First-principles data

compound, symmetry, functional, theoretical largest gap near EF [eV], theoretical electronic gap between occupied and empty levels [eV], expt.
tetragonal ordered In0.2Ga0.8N, No. 82, WC, 1.183, 1.183, "In0.2Ga0.8N (alloy, P63mc): band gap = 2.66 eV (film, 45 nm, band-edge photoluminescence peak)"